{"formula": "spinel MgV2O4", "sg": "Fd-3m", "case": "+3% biaxial strain in the (001) plane, other dimensions held", "xc": "r2SCAN+D3(BJ)-ATM", "remark": "not the ground state", "density of states within about 0.4 eV of the Fermi energy [states/eV per atom]": 0.489, "spin polarization around the Fermi energy [%]": 99.94, "maximum site-projected spin moment [μB]": 1.673, "strain energy per atom [meV per atom]": 21.18, "mean in-plane stress σ∥ (positive = tensile) [GPa]": 9.953, "experiment": "MgV2O4 (Fd-3m): ordered moment = 0.47 μB (for V, the component along c, at a low temperature, by neutron diffraction, on a single crystal)"}
{"formula": "Lu2Pd2Ge", "sg": "Immm, orthorhombic", "xc": "OFR2", "density of states within about 0.2 eV of the Fermi energy [states/eV per atom]": 0.600}